First-principles data

TaW<sub>2</sub>CN<sub>2</sub> (No. 8), P-on-N substitution (next to 3 Ta and 3 W), with 25% phosphorus
functional: r2SCAN meta-GGA
electronic density of states near the Fermi level (within about 0.4 eV): 0.270 states/eV per atom

Hf<sub>4</sub>ZrC<sub>5</sub> (hafnium zirconium carbide) (No. 12)
functional: r2SCAN meta-GGA
lattice parameter a: 10.92 Å
lattice constant b: 3.292 Å
c: 8.062 Å

AlTaCSi (11-20) (No. 160), thickness t = 4.6 Å
functional: DFT (PBE)
electronic density of states near the Fermi level (within about 0.2 eV): 0.359 states/eV per atom

Ga<sub>3</sub>Al<sub>2</sub>PSbAs<sub>3</sub> (No. 8)
functional: PET-OMat-S (machine-learned potential)
V/N: 24.3 Å3/atom

ZrTiTe<sub>4</sub> (zirconium titanium telluride), atomically thin sheet
functional: DFT (PBE)
electron work function: 4.87 eV

AlCu intermetallic (No. 59), (001)-oriented surface, thickness t = 20.7 Å
functional: r2SCAN meta-GGA
electronic density of states near the Fermi level (within about 0.2 eV): 0.293 states/eV per atom

AuCu<sub>2</sub>Al intermetallic (No. 47), (110)-oriented surface, thickness t = 8.8 Å
functional: DFT (PBEsol)
electronic density of states near the Fermi level (within about 0.2 eV): 0.346 states/eV per atom

TiTaC<sub>2</sub> (titanium tantalum carbide) (No. 166), (11-20)-oriented surface, thickness t = 4.6 Å
functional: DFT (PBE)
remark: doubtful: it includes the strain energy of another functional's geometry
surface energy per unit area: 3.67 J/m²

TaNbS<sub>2</sub>Se<sub>2</sub> (No. 12), atomically thin sheet, 2-layer stack
functional: PBE+D3(BJ)
electronic density of states near the Fermi level (within about 0.2 eV): 0.518 states/eV per atom

PtNiSi (platinum nickel silicide) (No. 119), (100)-oriented surface, thickness t = 5.8 Å
functional: r2SCAN meta-GGA
electron work function: 4.91 eV

β-Mn<sub>2</sub>V<sub>2</sub>O<sub>7</sub> (No. 12)
functional: DFT-LDA
V/N: 11.5 Å3/atom
measured: volume = 12.85 Å³/atom (diffraction)

hcp Ru (10-10) (No. 194), thickness t = 7.1 Å
functional: MACE-MPA-0 (machine-learned potential)
surface energy per unit area: 2.86 J/m²

HfO<sub>2</sub> (hafnium oxide) (No. 137), (100)-oriented surface, thickness t = 10.8 Å
functional: HSE06@PBE
calculated minimum direct band gap: 5.541 eV
measured: bulk HfO2 (monoclinic, P21/c): smallest direct gap = 5.61 eV (powder, 300 K, diffuse reflectance)

InGa<sub>2</sub>AlO<sub>6</sub> (indium gallium aluminum oxide) (No. 146), Hg-on-Al substitution, 1 in every 4 substituted
functional: DFT (PBE)
net μ<sub>spin</sub> per cell: 0.999 μ_B
max. atomic spin moment m<sub>s</sub>: 0.131 μ_B

Ca<sub>2</sub>HfZrS<sub>6</sub> (calcium hafnium zirconium sulfide) (No. 146)
functional: GW (G0W0@PBE)
calculated electronic band gap: 2.66 eV

LaSb<sub>2</sub> (lanthanum antimonide) (No. 64)
functional: DFT (PBEsol)
lattice parameter a: 6.323 Å
lattice constant b: 6.205 Å
c: 18.04 Å
density ρ: 7.179 g cm⁻³
nearest-neighbor distance averaged over all atoms: 3.045 Å
separation of the closest pair of atoms: 2.844 Å
measured: a = 6.32, b = 6.17, c = 18.57 Å (powder, 300 K, X-ray diffraction, on the paper's own axes)

rock-salt LuS (No. 225), Y-on-Lu substitution, 1 in every 16 substituted
functional: DFT (PBEsol)
electronic density of states near the Fermi level (within about 0.4 eV): 0.390 states/eV per atom

Heusler LaCu<sub>2</sub>In (110), thickness t = 4.8 Å
functional: r2SCAN meta-GGA
surface energy per unit area: 0.95 J/m²

Ta<sub>2</sub>NbWO<sub>8</sub> (tantalum niobium tungsten oxide) (No. 2)
functional: DFT (PBEsol)
Ta–neighbour distance averaged over the 6 closest atoms: 2.040 Å

HfZrSn4S12, sheet
functional: LAK
calculated electronic band gap: 1.65 eV

C49-TiSi<sub>2</sub>, Ge-on-Si substitution (12-fold site), with 12.5% germanium
functional: DFT (PBEsol)
electronic density of states near the Fermi level (within about 0.4 eV): 0.289 states/eV per atom

trigonal Se (No. 154), neutral interstitial H atom, 27 atoms/cell
functional: PBE0
calculated widest band gap in the vicinity of the Fermi level: 0.217 eV
calculated electronic gap between occupied and empty levels: 0.000 eV
measured: undoped Se (P3121): band gap = 1.8 eV (0 K)

CsRbSnBr<sub>6</sub> (cesium rubidium tin bromide) (No. 216), (110)-oriented surface, thickness t = 3.9 Å
functional: PBE+D3(BJ)
calculated electronic band gap: 1.91 eV

Sb<sub>2</sub>SeTe<sub>2</sub> (No. 160), Si-on-Sb substitution (next to 3 Se and 3 Te), 1 in every 14 substituted
functional: HSE06 hybrid DFT
calculated electronic gap between occupied and empty levels: 0.076 eV
net μ<sub>spin</sub> per cell: 1 μ_B
max. atomic spin moment m<sub>s</sub>: 0.031 μ_B

GeSi<sub>2</sub>N<sub>4</sub> (010) (No. 11), thickness t = 5.9 Å
functional: DFT-LDA
electron affinity: 4.84 eV

In<sub>6</sub>P<sub>2</sub>As<sub>3</sub>Sb (No. 8)
functional: r2SCAN meta-GGA
remark: doubtful: the gap is so narrow that the bands may be inverted
conduction-band effective mass: 0.03 m₀

ReSTe (001) (No. 216), thickness t = 5.0 Å
functional: DFT (PBE)
electron work function: 4.70 eV

Mn6Ni16Ge7 (Fm-3m)
functional: vdW-DF2
electronic density of states near the Fermi level (within about 0.4 eV): 0.626 states/eV per atom
max. atomic spin moment m<sub>s</sub>: 3.660 μ_B

CdZnSSe (No. 25), Al-on-Cd substitution, 1 in every 8 substituted
functional: DFT (PBE)
calculated widest band gap in the vicinity of the Fermi level: 0.917 eV
calculated electronic gap between occupied and empty levels: 0.000 eV
measured: Cd0.5Zn0.5S0.5Se0.5 (wurtzite, P63mc): band gap = 2.43 eV (film, 300 K, optical transmission)

WMoS<sub>3</sub>Se (No. 8), atomically thin sheet, 3-layer stack
functional: PBE+D3(BJ)
cleavage energy: 0.59 J/m²

TaNbC<sub>2</sub> (tantalum niobium carbide) (No. 187)
functional: r2SCAN meta-GGA
electronic density of states near the Fermi level (within about 0.2 eV): 0.393 states/eV per atom
average Fermi velocity: 6.711 10⁵ m/s

Ru<sub>3</sub>Co<sub>2</sub>NiAl<sub>6</sub> intermetallic (No. 164), (10-10)-oriented surface, thickness t = 10.7 Å
functional: DFT (PBEsol)
electron work function: 4.59 eV